First-principles data

We ran PET-OMAD-S (machine-learned potential) on trigonal In<sub>2</sub>GaAlO<sub>4</sub> (P-31m) (-0.5% biaxial strain in the (0001) plane) and found that its volume is 12.2 Å3/atom.
We ran PET-OMAD-S (machine-learned potential) on tetragonal CuIn<sub>4</sub> (I4/mmm) (+3% uniaxial strain along [100]) and found that its volume is 22.1 Å3/atom.
Experimentally, Pt (Fm-3m) has a volume of 15.08 Å³/atom (diffraction). When Pt (Fm-3m) is calculated with SCAN, the volume is 14.8 Å3/atom.
When tetragonal Ni<sub>9</sub>Sn<sub>2</sub>Sb (I4/mmm) (+1.5% uniaxial strain along [100]) is calculated with SevenNet-l3i5 (machine-learned potential), the volume is 13.0 Å3/atom.
When triclinic InGaAl2Sb4 (P1) (Cm-type order, 54% pairs of dissimilar atoms) is calculated with PET-OMAD-S+D3(BJ) (machine-learned potential), the volume is 29.2 Å3/atom.
We ran CHGNet 0.3.0 (machine-learned potential) on tetragonal BaAl<sub>2</sub>HfO<sub>6</sub> (P4/mmm) (at 2.5 GPa) and found that its volume is 10.5 Å3/atom.
We ran revPBE on BaCaZr2O6 (Amm2) and found that its volume is 14.9 Å3/atom.
When rhombohedral B<sub>6</sub>P (R-3m) (at 6 GPa) is calculated with AM05, the volume is 8.4 Å3/atom.